Calculated properties

With r2SCAN, we obtain for EuIr2GeSi [I4mm] a magnetisation μ0M of 0.91 T and an electron spin polarisation at εF of 45 %. With r²SCAN+rVV10, we obtain for TlUH2Br8 [P-1] a magnetisation μ0M of 0.030 T. With r²SCAN+U, we obtain for RbCaCeBr6 [P-31c] a magnetisation μ0M of 0.032 T. With r²SCAN+rVV10, we obtain for C10H10MnN8O6 [P-1] a magnetisation μ0M of 0.17 T. Calculations on Tl3CuZn2F9 [C2/m] with r2SCAN yield a magnetisation μ0M of 0.055 T. Calculations on Rb2KMnH6 [Fm-3m] with r2SCAN yield a magnetisation μ0M of 0.15 T. With r²SCAN+U, we obtain for Cu3ZnV4O14 [P1] a magnetisation μ0M of 0.040 T. With r2SCAN, we obtain for La2AuSn [P2_1/m] a magnetisation μ0M of 0.062 T and an electron spin polarisation at εF of 29 %. With r2SCAN, we obtain for CoIr2 [Immm] a magnetisation μ0M of 0.48 T and an electron spin polarisation at εF of 1 %. With r²SCAN+rVV10, we obtain for Eu5Sn2As6 [Pbam] a magnetisation μ0M of 1.16 T and an electron spin polarisation at εF of 68 %. With r2SCAN, we obtain for Ni5RuRh4 [C2/m] a magnetisation μ0M of 0.70 T and an electron spin polarisation at εF of -25 %. Calculations on C28H22Cl2CuN6O2S2 [P-1] with r²SCAN+rVV10 yield a magnetisation μ0M of 0.018 T. Calculations on SrCu3Mn4O12 [Im-3] with r²SCAN+U yield a magnetisation μ0M of 0.55 T and an electron spin polarisation at εF of -9 %. Calculations on BaAg2NpBr8 [P-1] with r²SCAN+U yield a magnetisation μ0M of 0.083 T. With r2SCAN, we obtain for CrSbTe [P2_13] a magnetisation μ0M of 0.47 T. With r²SCAN+rVV10, we obtain for Eu3Bi2S4F4 [I4/mmm] a magnetisation μ0M of 0.91 T and an electron spin polarisation at εF of 84 %. In experiments on it, the saturation moment per atom is 1.291 μB (polycrystal, saturation value of a Brillouin fit to M(H) at 5 K).